[DFT (PBEsol)] NaScRuH6 (F-43m): density = 3.898 g cm⁻³, average distance from each atom to its closest neighbor = 1.842 Å, cell parameter a = 6.682 Å, mean Sc-site bond distance (CN = 12) = 2.362 Å
[OFR2] Ag₄Sn₃Se₈ (R-3m), (11-20) plane strained biaxially by -2.4%: density of electronic states g(E) within roughly 0.4 eV on either side of the Fermi level = 0.297 states/eV per atom
[BEEF-vdW] RbCuSi₂ (P4₂/mmc) (remark: without LO-TO splitting): ω_max(Γ) = 694 cm⁻¹
[r²SCAN+D3(BJ)] CS2 (P42/mnm), at 0.5 GPa: cell parameter a = 5.116 Å, lattice parameter c = 5.737 Å, density = 1.684 g cm⁻³, average distance from each atom to its closest neighbor = 1.550 Å [lab value: CS2 (Cmce) at ambient pressure: density = 1.554 g/cm³]
[r2SCAN meta-GGA] Al₇N₂P₅ (I-4m2), using the Ga₇N₂P₅ cell parameters: photon energy at which the absorption coefficient reaches 10 μm⁻¹ = 3.112 eV, reflectance (589 nm) = 25.12 %, refractive index at 589 nm = 3.006, refractive index at 193 nm = 1.961, imaginary part of the refractive index at 193 nm = 2.759
[HSE06 hybrid DFT] CaGa₂Se₂Te₂ (Cccm): atomic volume = 28.8 A^3/atom
[PET-OMat-S (machine-learned potential)] Li₂S (dilithium sulfide) (P6₃/mmc): θD from elastic constants = 512.4 K
[HSE06 hybrid DFT] Na₂ZnSiS₄ (I-4), under 2 GPa: effective mass of electrons = 0.29 m0
[HSE06 hybrid DFT] Zn2As2O7 (P-1): computed smallest direct gap = 4.364 eV, median optical transition energy = 11.61 eV
[HSE06 hybrid DFT] TlCu₂InCl₆ (R-3), -0.75% [11-20] uniaxial strain: avg. transverse strain εT = 0.352 %
[DFT (PBEsol)] AuAl₃In₂Se₈ (P-4), using the AgAl₃In₂Se₈ cell parameters: harmonic mean of the directional hole effective masses = 0.842 m0, median optical transition energy = 4.442 eV
[DFT (PBEsol)] SnGe₂Si₂ (Imm2), +4.5% [100] uniaxial strain: atomic volume = 24.2 A^3/atom
[DFT (PBEsol)] Mg₄La₄N₄SO₃ (Cm), (001) plane strained biaxially by +3%: computed smallest direct gap = 0.942 eV
[r²SCAN0] CsPdC₂N₂Br (I4/mmm): computed smallest direct gap = 3.940 eV
[DFT (PBEsol)] Cu2PbS2Te (Imm2): E_form = -0.17 eV per atom
[HSE06 hybrid DFT] TaMoRuCo₄Rh (Amm2), -3% [100] uniaxial strain: atomic volume = 12.1 A^3/atom
[r²SCAN50] InAl₅As₃P₃ (P3m1), under 1.5 GPa: atomic volume = 21.5 A^3/atom
[r2SCAN meta-GGA] Rh7Li (Fm-3m): bulk modulus = 242 GPa
[PET-MAD-S 1.6 (machine-learned potential)] IrCuZnGa (I-4m2): E_form = -0.32 eV per atom
[r2SCAN meta-GGA] Sr₃Ru₂Se₇ (I4/mmm): density of electronic states g(E) within roughly 0.4 eV on either side of the Fermi level = 0.699 states/eV per atom
[DFT (PBEsol)] CoPtNi₂Si₅ (Imm2), (001) plane strained biaxially by +1.5%: computed band gap = 0.00 eV
[HSE06 hybrid DFT] Mg₃Hg₂Zn₃S₈ (P3m1): computed smallest direct gap = 2.051 eV
[r2SCAN meta-GGA] D022 TaPd3 (I4/mmm), +2.4% uniaxial strain along [100]: atomic volume = 15.3 A^3/atom [lab value: unstrained TaPd3 (I4/mmm): volume = 15.01 Å³/atom (diffraction)]
[r2SCAN meta-GGA] Nb₂InO₆ (C2/m): E_form = -2.56 eV per atom